DFT results

Within revPBE, Hg4SSeTe2 (P3m1) is found to have a volume of 34 Å³ per atom. ordered TiSi0.75Ge0.25 (P2/m) (+1.5% uniaxial strain along [100]) was studied in DFT (PBE), where its longest distance from Si to its first shell of neighbours equals 3.084 Å and its mean transverse strain equals -0.370 %. Co3Ge2S2 (R-3m) (-2.4% uniaxial strain along [0001]) was studied in DFT (PBEsol), where its lattice constant a equals 5.136 Å, its lattice constant c equals 12.00 Å, its density equals 7.015 g/cm³, its mean distance to the nearest neighbour equals 2.218 Å, its shortest distance from Co to its first shell of neighbours equals 2.106 Å and its longest distance from Co to its first shell of neighbours equals 2.106 Å. Within DFT (PBEsol), Al5As5GaP (Cm) (on the lattice of InAl5PAs5) (remark: doubtful) is found to have an electron effective mass of 0.33 electron masses. Within DFT (r2SCAN), ferroelectric LiNbO3 (R3c) (-2% uniaxial strain along [1-100]) is found to have a static dielectric constant of 33. When unstrained LiNbO3 (R3c) is measured, the static permittivity is 28 (single crystal, along polar axis). Within rigid-ion Morse (force field), CrFeO3 (R3c) (+2% biaxial strain in the (0001) plane) is found to have an energy relative to the unstrained cell of 9.439 meV/atom and a mean in-plane stress, positive in tension of 7.708 GPa. Within DFT (PBE), Al5N2PAs2 (R3m) (remark: without LO-TO splitting) is found to have a highest zone-center phonon of 673 cm⁻¹. Within SevenNet-0+D3(BJ) (machine-learned potential), Ge2O8SiSn (C2/m) is found to have a volume of 10 Å³ per atom. GeSi2O6 (C222) (+3% uniaxial strain along [010], other dimensions held) was studied in DFT (PBE), where its mean distance to the nearest neighbour equals 1.647 Å, its shortest distance from Ge to its first shell of neighbours equals 1.756 Å and its longest distance from Ge to its first shell of neighbours equals 1.756 Å. NiPdPt2Si4 (Pm) was studied in DFT (PBEsol), where its formation energy equals -0.7 eV per atom. MgNb2O6 (P42/mnm) (-1.5% biaxial strain in the (001) plane, other dimensions held) was studied in DFT (PBEsol), where its mean distance to the nearest neighbour equals 1.975 Å, its shortest distance from Nb to its first shell of neighbours equals 1.965 Å and its longest distance from Nb to its first shell of neighbours equals 1.980 Å. GaInO3 (R3c) (-0.8% uniaxial strain along [11-20]) was studied in HSE06@PBE, where its calculated smallest direct gap equals 3.393 eV. When unstrained GaInO3 (β-Ga2O3 type, C2/m) is measured, the band gap is 3.3 eV (approximate). Within DFT (PBEsol), an isolated sheet of I6PbSn is found to have a hole mass (harmonic mean over directions) of 1.197 m_e. Within DFT (r2SCAN), CoHf4Ir3Sb4 (P-43m) (+1.5% uniaxial strain along [111]) is found to have an electron effective mass of 1.72 electron masses. Within SevenNet-0 (machine-learned potential), Ge3Pt5Si2Ti5 (R3m) (+2.4% biaxial strain in the (0001) plane, other dimensions held) is found to have an energy relative to the unstrained cell of 18.25 meV/atom and a mean in-plane stress, positive in tension of 6.539 GPa. Within PET-OMat-S (machine-learned potential), Ge6Si5Sn (Pmm2) (-1.5% uniaxial strain along [100]) is found to have a volume of 23 Å³ per atom. S2W (P6_3/mmc) (+0.75% uniaxial strain along [1-100]) was studied in PBE+D3(BJ) (remark: without LO-TO splitting), where its highest zone-center phonon equals 437 cm⁻¹. Experiment gives unstrained S2W (P63/mmc) a highest zone-centre phonon of 438.3 cm⁻¹ (powder, 300 K, infrared reflectance). Within DFT (PBEsol), BiS4SbTl2 (C2/m) is found to have a lowest optical phonon at the zone centre (negative if imaginary) of 39.16 cm⁻¹. ordered Ta0.5Nb0.5N (Pmm2) was studied in PET-OMat-S (machine-learned potential), where its bulk modulus equals 331 GPa. Within PET-OMat-S (machine-learned potential), Sr3VMnO8 (R3m) is found to have a lowest optical phonon at the zone centre (negative if imaginary) of -79.63 cm⁻¹. Au3Bi2Sb (P3m1) was studied in DFT (PBEsol), where its density equals 11.60 g/cm³, its mean distance to the nearest neighbour equals 2.712 Å, its lattice constant a equals 3.726 Å, its lattice constant c equals 13.46 Å and its mean distance from the Au site to its 4 nearest neighbours equals 2.767 Å. AlPt (Pm-3m) (on the lattice of NiAl) was studied in DFT (PBEsol) (remark: without LO-TO splitting), where its highest zone-center phonon equals 365 cm⁻¹. TaRuCoNi (F-43m) was studied in DFT (PBEsol), where its density equals 12.64 g/cm³, its mean distance to the nearest neighbour equals 2.574 Å, its lattice constant a equals 5.943 Å and its mean distance from the Ta site to its 8 nearest neighbours equals 2.574 Å. Within rVV10, orthorhombic SSn (Pnma) is found to have a calculated band gap of 1.0 eV. As measured, it has a band gap of 1.1 eV. SnGeO4 (Cmmm) (-0.8% uniaxial strain along [100]) was studied in HSE06@PBE, where its calculated smallest direct gap equals 2.404 eV. CoGeNiSi (Pm) was studied in DFT (LDA), where its density of states within about 0.4 eV of the Fermi level equals 0.369 states/eV per atom. Within DFT (PBEsol), O8ScTa2Y (P2) is found to have a hole mass (harmonic mean over directions) of 1.832 m_e. LaYAl2O6 (P4/mmm) was studied in MACE-MPA-0 (machine-learned potential) (remark: without LO-TO splitting), where its highest zone-center phonon equals 739 cm⁻¹. HfO6SrTi2 (R32) was studied in MACE-MPA-0 (machine-learned potential) (remark: without LO-TO splitting), where its highest zone-center phonon equals 617 cm⁻¹. Within DFT (PBEsol), TaTiRu2Rh2Co2 (Pmmm) (-2.4% biaxial strain in the (001) plane) is found to have a volume of 13 Å³ per atom. Within DFT (PBE), an isolated sheet of Br2Co (+3% biaxial strain in its plane) is found to have an ionization energy of 6.0 eV. Sc3YB2N6 (Cm) was studied in DFT (LDA) (remark: doubtful: it includes the strain energy of another functional's geometry), where its formation energy equals -1.5 eV per atom.